tetragonal lithium strontium orthosilicate in I-42m by HSE06 hybrid DFT → theoretical Eg 6.95 eV
monoclinic ordered PbCdS1.5Te0.5 in Pm, uniaxial [010] strain of +1.5% by HISS → average volume per atom 30.2 A^3/atom
CsKPtH2 in R3m by SevenNet-l3i5 (machine-learned potential) (remark: without LO-TO splitting) → highest optical phonon frequency at Γ 2590 cm-1
rock-salt indium monoselenide in Fm-3m, uniaxial [001] strain of +3% by r2SCAN-L → N(E) within ~0.2 eV of EF 0.447 states/eV per atom, mean Fermi velocity ⟨vF⟩ 8.660 10⁵ m/s, elastic strain energy 1.309 meV/atom, σ (uniaxial, tension positive) 0.550 GPa
orthorhombic ordered Al1.5Ga0.5NAs in Amm2 by DFT-LDA → average volume per atom 15.4 A^3/atom
AlB2-type manganese diboride, shear strain of +3.38% between the [0001] and [11-20] directions by r2SCAN+rVV10 → N(E) within ~0.4 eV of EF 0.144 states/eV per atom, maximum atom-resolved spin moment 3.029 μB [expt.: unstrained MnB2 (P6/mmm): ordered moment = 2.6 μB (for Mn, by neutron diffraction)]
Ti2VSi2 in P4/mbm, +1% uniaxial strain along [110] by DFT (PBEsol) → lowest zone-center optical phonon frequency (negative if imaginary) 140.5 cm-1
VAuAl in P63/mmc by r2SCAN meta-GGA (remark: not the ground state) → N(E) within ~0.2 eV of EF 0.445 states/eV per atom, spin polarization near the Fermi level 31.58 %, maximum atom-resolved spin moment 2.429 μB
B3 zinc oxide, uniaxial [110] strain of -2.4% by DFT-LDA → lowest zone-center optical phonon frequency (negative if imaginary) 397.4 cm-1
monoclinic ordered HfSnSe1.5S2.5 in Cm by rVV10 → bulk modulus K 35 GPa
orthorhombic Ga2AlB2N5 in Imm2 by optB88-vdW → theoretical Eg (direct) 3.026 eV
tetragonal Fe2RuZn3 in P4/mmm by HSE06 hybrid DFT (remark: doubtful: the cell isn't fully relaxed) → magnetization M 1.09 μB per atom
tetragonal TaRh2Ga in P4/mmm, fixed VRh2Ga cell by optB88-vdW → N(E) within ~0.2 eV of EF 0.422 states/eV per atom, mean Fermi velocity ⟨vF⟩ 6.823 10⁵ m/s
rhombohedral ordered RbAu3Si0.5Ge0.5 in R3m by SG4 → average volume per atom 23.2 A^3/atom
rhombohedral Pb3CdSTe3 in R3m by DFT-LDA → elastic stiffness coefficient c33 75.05 GPa, elastic stiffness coefficient c44 28.46 GPa, polycrystalline Poisson's ratio ν (Hill average) 0.313, vL (polycrystal) 3.231 km s⁻¹, aggregate shear-wave velocity VS 1.685 km s⁻¹, Debye temperature from elastic constants 183.4 K
hexagonal copper(I) telluride in P63/mmc by PET-OMAD-S (machine-learned potential) → average volume per atom 18.8 A^3/atom
rhombohedral carbonyl sulfide in R3m by DSH → theoretical Eg 8.66 eV
rhombohedral HfPt2Se6 in R-3 by rVV10 → theoretical Eg (direct) 0.858 eV
orthorhombic yttrium oxyorthogermanate in Cmc21, (001)-plane biaxial strain: +2%, cell clamped out of plane by r2SCAN meta-GGA → average nearest-neighbor distance 1.969 Å, shortest center-to-vertex distance in the Y coordination polyhedron 2.186 Å, longest Y–neighbour distance in the first coordination sphere 2.455 Å
InB3SbAs3 in Pm by HSE06 hybrid DFT (remark: without LO-TO splitting) → highest optical phonon frequency at Γ 679 cm-1
hexagonal Au3Ag2In in P-6m2, shear strain of +1.5% between the [11-20] and [0001] directions by DFT-LDA → N(E) within ~0.2 eV of EF 0.285 states/eV per atom
tetragonal Rb3O4F in I4/mmm by DFT (PBEsol) → lowest zone-center optical phonon frequency (negative if imaginary) 32.95 cm-1
tetragonal ordered SrGa1.5Al2.5 in P-4m2 by PET-MAD-S 1.6 (machine-learned potential) → bulk modulus K 54 GPa
rhombohedral ordered PbS0.6Se0.4 in R-3m, uniaxial [0001] strain of -4.5% by CAM-B3LYP → theoretical Eg 2.77 eV